DFT results

Formula & Symmetry & System & Method & Result & experiment \\
\hline
BaF2 & Pnma & on the lattice of PbF2 & PBE & computed minimum direct band gap 7.213 eV & unstrained BaF2 (Fm-3m): smallest direct gap 11.0 eV (far-UV reflectance) \\
Sc2LaAlO6 & R3 & at 9 GPa & PBE & m$_{e}$* 1.35 mₑ & - \\
monoclinic Sn$_{4}$Ni$_{3}$ & C2/m & -3% equibiaxial strain in (100) & PBE & N(E) within ~0.2 eV of E$_{F}$ 0.360 states/eV per atom & - \\
CoZnMn4O8 & F-43m & - & PBE+U & maximum site-projected spin moment 4.080 μB & - \\